Computed values

compound, symmetry, system, measured, functional, remark, result
HgPb2Br4, C2/m, "(110) surface, 4.2 Å film", -, HSEsol, -, calculated Eg^dir 3.082 eV
Ge2Sb2Se5, P-3m1, -, -, r2SCAN+rVV10, -, calculated Eg^dir 0.317 eV
Sr6SiSn2, P-62m, -, -, HISS, -, calculated Eg^dir 0.153 eV
BaMgS2, Pmmn, "(010) slab, 12.5 Å film", -, r2SCAN+D4+SOC, -, calculated Eg^dir 2.454 eV
La2PdO2, I4/mmm, "(100) slab, 3.9 Å film", -, HISS, -, calculated Eg^dir 1.599 eV
YSiTe3, P-31m, "nanosheet, 2 layers", -, HISS, -, calculated Eg^dir 2.041 eV; hole eff. mass (directional harmonic avg.) 0.253 mₑ
CuP2BiSe6, R-3, -, "CuP2BiSe6 (P-31c): band gap = 1.2 eV (powder, 295 K, diffuse reflectance)", HSEsol, -, calculated Eg^dir 2.264 eV
Tl2Pb2Se3, C2/m, "(110) surface, 8.2 Å film", -, GAM, -, calculated Eg^dir 1.417 eV
diindium pentatelluride(II), C2/c, "nanosheet, 2 layers", -, HSE06+D3(BJ), -, calculated Eg^dir 1.631 eV
In2AlNP2, Imm2, -, -, HSEsol, -, calculated Eg^dir 0.657 eV; hole eff. mass (directional harmonic avg.) 0.209 mₑ
germanium disulfide (GeS2), Fdd2, -, -, HSE, doubtful: it relaxed to a cell whose proportions differ from the given one's by over 8%, calculated Eg^dir 3.606 eV
PtS2Cl2, C2/m, "nanosheet, 3 layers", -, GW (G0W0 from r2SCAN), -, calculated Eg^dir 1.853 eV
LiPoO2Br, P21/m, -, -, HSEsol, -, calculated Eg^dir 4.405 eV
GaAl3P2Sb2, Cm, "(010) slab, 6.2 Å film", -, HSE, -, calculated Eg^dir 0.874 eV
Cd5SSeTe3, Cm, "(010) slab, 4.4 Å film", -, HSE, -, calculated Eg^dir 2.818 eV
SrCuTaS4, P21/m, "(100) slab, 11.1 Å film", -, HSE, -, calculated Eg^dir 0.495 eV
bismuth niobate (BiNbO4), Cmc21, "(110) slab, 11.3 Å film", "BiNbO4 (P-1): optical gap = 3.36 eV (at an unstated temperature, by diffuse reflectance, on a polycrystal)", MS2, -, calculated Eg^dir 2.926 eV
LiAlP2S6, C2/c, -, -, HSE06+D3, -, calculated Eg^dir 3.943 eV
Hg2SiS4, I-42m, -, -, HSEsol, -, calculated Eg^dir 2.274 eV
TlCdInBr6, P312, "(11-20) surface, 14.0 Å film", -, HISS, -, calculated Eg^dir 4.292 eV
HgZn2S3, P3m1, -, -, HISS, -, calculated Eg^dir 2.161 eV
Fr2NaInF6, Fm-3m, "(110) slab, 12.7 Å film", -, r²SCAN, -, calculated Eg^dir 5.649 eV
Hf3TiS8, R-3m, -, -, HSEsol+SOC, -, calculated Eg^dir 1.241 eV
InGa2N2As, P3m1, "(11-20) slab, 3.6 Å film", -, HSE, -, calculated Eg^dir 2.870 eV